In₂TeS [R-3m, rhombohedral], at a pressure of 0.5 GPa by PBE => a 4.236 Å, lattice parameter c 20.57 Å, density 6.067 g cm⁻³, mean nearest-neighbour (NN) spacing 2.939 Å, smallest first-neighbour distance of tellurium 3.093 Å, longest Te bond length in the first coordination shell 3.093 Å
Mn₆InGaN₂ [P4/mmm, tetragonal] by MACE-MPA-0 (machine-learned potential) => volume 11.7 Å3/atom
MgZn₂O₃ [Cmc2₁, orthorhombic] by rigid-ion Morse (force field) => volume 11.8 Å3/atom
ZnBiS [Pnma, orthorhombic] by PET-OMat-S (machine-learned potential) (remark: without LO-TO splitting) => highest Γ-point phonon frequency 290 1/cm
Nb₃Br₈ [R-3m, rhombohedral], (0001)-plane biaxial strain: +2%, cell clamped out of plane by PBE+D3(BJ) => mean nearest-neighbour (NN) spacing 2.633 Å, smallest first-neighbour distance of niobium 2.567 Å, longest Nb bond length in the first coordination shell 2.898 Å
SiSn [R-3m, rhombohedral], +2% (11-20) biaxial strain by GFN1-xTB (tight binding) => min. optical phonon freq. at Γ (imag. as negative) 41.73 1/cm
In₂SbAs [F-43m, cubic] by HSE06 (remark: doubtful: it includes the strain energy of another functional's geometry) => ΔE relative to the P-4m2 configuration 2.696 meV/atom
Cd₃ZnS₄ [P3m1, trigonal] by LDA (remark: doubtful: it includes the strain energy of another functional's geometry) => formation energy from the elements -0.71 eV per atom
BiTaN₂Cl₂ [Cmmm, orthorhombic] by RPBE => volume 19.7 Å3/atom
Sn5Ge3Si2 [Cm], +1% biaxial strain in the (001) plane, other dimensions held by PBE => calculated band gap 0.00 eV
InAlSb2 [P3m1] by PBEsol => volume 31.8 Å3/atom
W3MoSe8 [Pmm2], at 6 GPa by GLLB-SC => calculated band gap 0.88 eV
In2BN3 [P3m1] by r2SCAN => harmonic average of the effective mass of holes over crystal directions 0.264 m₀
alpha-quartz SiO₂, at a pressure of 10 GPa by GW (G₀W₀@PBE) => calculated lowest direct bandgap 9.414 eV [expt.: SiO2 (P42/mnm) at ambient pressure: optical gap = 8.75 eV (single crystal, 290 K, optical absorption threshold)]
Cd₂SSe [P4/mmm, tetragonal], under uniaxial strain of +0.8% in the [001] direction by MACE-MPA-0 (machine-learned potential) => volume 22.4 Å3/atom
Ti₂TaMoSi₄ [Pmm2, orthorhombic], (001)-plane biaxial strain: +1.5%, cell clamped out of plane by PBE => mean nearest-neighbour (NN) spacing 2.653 Å, smallest first-neighbour distance of tantalum 2.698 Å, longest Ta bond length in the first coordination shell 3.077 Å